Cu3Au-type VIr$_3$ | r²SCAN-L | DOS within ~0.4 eV of E$_F$ 0.669 states/eV per atom
ZrNi$_2$Si$_2$ (space group I4/mmm, #139), +2.4% biaxial strain parallel to (001), zero out-of-plane strain | WC | DOS within ~0.2 eV of E$_F$ 0.566 states/eV per atom
CsNaPtH2 (space group R3m) | RS-DDH | computed lowest direct bandgap 3.812 eV
HfSe$_2$IBr (space group C2, #5) | vdW-DF-cx | computed E$_{gap}$ 1.27 eV
Cs$_2$Y$_2$MgZnSe$_6$ (space group Amm2, #38) | DFT-PBEsol (remark: without LO-TO splitting) | ω$_{max}$(Γ) 336 1/cm
NaAlSn2O6 (space group R3) | SCAN | formation energy per atom -2.23 eV atom⁻¹
rock-salt titanium carbide, +2% strain applied along the [111] axis | MEAM (force field) | cell volume per atom 10.9 A^3/atom [experimental value: unstrained TiC (Fm-3m): volume 10.13 Å³/atom (diffraction)]
ZrV2S4Se2 (space group P-3m1), -2.25% biaxial strain in the (0001) plane | rVV10 | magnetic moment 0.22 μ_B/atom